Calculated properties

Formula; Space group; Case; Method; Remark; Result; lab value
ZrS2 (zirconium disulfide); P-3m1, no. 164; -0.75% biaxial strain parallel to (0001); PBE+D3(BJ); -; calculated minimum direct band gap 1.467 eV; -
Se3TeZn4; Pmm2, no. 25; -; Stillinger-Weber (force field); -; "arithmetic mean of the Voigt and Reuss shear moduli 32.10 GPa; Hill Young's modulus E_H 83.96 GPa; Hill-averaged Poisson ratio 0.308; longitudinal acoustic velocity (polycrystalline average) 4.646 km/s; aggregate shear-wave velocity V_S 2.449 km/s; elastic-constant Debye temperature T_D 281.5 K"; -
trigonal Se; P3221; +1% biaxial strain in the (0001) plane, other dimensions held; PBE+D3(BJ); doubtful: it relaxed to a cell whose proportions differ from the given one's by over 8%; calculated minimum direct band gap 0.567 eV; unstrained Se (P3221): smallest direct gap = 1.95 eV (at an unstated temperature)
PbGe; P3m1; -; PBEsol; -; average DOS within approximately ±0.2 eV of the Fermi level 0.356 states/eV per atom; -
Mg4SeTe3; P-4m2, no. 115; +1.5% biaxial strain parallel to (100); PBE; -; lowest optical-branch frequency at the BZ center (negative for an imaginary mode) 55.42 1/cm; -
Sn3GeO8; C2/m; +4.5% biaxial strain in the (010) plane; rigid-ion Morse (force field); -; V/N 12.0 Å³/atom; -
Mg2CdZnS4; I-42m; -; PBEsol; -; electron band mass 0.20 m0; -
Ag3Au2Cu3; P4mm, no. 99; -; PET-MAD-S 1.6 (machine-learned potential); -; "arithmetic mean of the Voigt and Reuss shear moduli 38.08 GPa; Hill Young's modulus E_H 102.4 GPa; C11 152.2 GPa; C12 91.73 GPa; C13 93.42 GPa; C33 130.1 GPa"; -
GeO8Si3; C2, no. 5; -2.4% (100) biaxial strain, out-of-plane dimension fixed; PBEsol; -; "energy difference ΔE with respect to the unstrained lattice 3.039 meV per atom; average in-plane stress (tensile positive) -1.003 GPa"; -
S3SeW2; P-6m2, no. 187; -; GFN1-xTB (tight binding); doubtful: it relaxed to a cell whose proportions differ from the given one's by over 8%; calculated minimum direct band gap 0.949 eV; -
CoNi3Si4; Pm, no. 6; -; PBEsol; -; "a 5.159 angstrom; unit cell dimension b 3.221 angstrom; length of lattice vector c 5.640 angstrom; mass density 6.155 g/cm3; mean nearest-neighbour distance 2.257 angstrom; angle β between the conventional lattice vectors a and c 90.15 degrees"; -
AlGaP2; Cm, no. 8; +0.8% biaxial strain parallel to (001); GFN1-xTB (tight binding); -; "energy difference ΔE with respect to the unstrained lattice 1.041 meV per atom; average in-plane stress (tensile positive) 0.954 GPa"; -
Al4SSeTe2; P3m1, no. 156; -3% biaxial strain parallel to (0001); PBE+D3(BJ); -; "energy difference ΔE with respect to the unstrained lattice 16.18 meV per atom; average in-plane stress (tensile positive) -3.380 GPa"; -
MoN (molybdenum mononitride); P63/mmc, no. 194; -1.6% biaxial strain parallel to (0001); optB88-vdW; -; average DOS within approximately ±0.2 eV of the Fermi level 0.372 states/eV per atom; -
Ag4AsSb; P4mm, no. 99; +3% uniaxial deformation along [100]; PBE; -; V/N 20.6 Å³/atom; -
SrAl2HfO6; P4/mmm; at 3 GPa; r2SCAN; -; calculated E_g 2.52 eV; -